DFT results

PET-OMAD-S (machine-learned potential) gives Cs6OBr4 (space group No. 167) a volume per atom of 41.3 Å^3/atom.
GGA-PBE predicts that PbGe (space group P63mc) has an average DOS within approximately ±0.2 eV of the Fermi level of 0.179 states/eV per atom and an average electron speed at the Fermi level of 3.959 10⁵ m/s.
LDA gives In8Te2Se3S3 (space group No. 8) (remark: doubtful: the gap is so narrow that the bands may be inverted) an electron effective mass of 0.07 m₀.
r²SCAN predicts that Hg2MnF4 (space group No. 55) has a net magnetization of 0.00 Bohr magnetons per atom.
MACE-MPA-0 (machine-learned potential) gives ruthenium (space group No. 225) a K_0 of 322 GPa. In experiments on Ru (P63/mmc), the bulk modulus is 320.8 GPa (298 K, isothermal).
GW (G0W0 from PBE) predicts that rhombohedral lanthanum aluminate (ε_[0001] = +3%, uniaxial) has a calculated direct gap E_g,dir of 5.720 eV. As measured, unstrained LaAlO3 (R-3c) has a band gap of 5.6 eV (single crystal, optical measurement).
LDA predicts that NbNiAl2 (space group No. 119) (ε_biax = +3% in the (001) plane) has a lowest zone-centre optic mode frequency (negative when imaginary) of 120.2 cm⁻¹.
SCAN gives 3R-MoS2 (space group R3m) a calculated energy gap of 0.99 eV.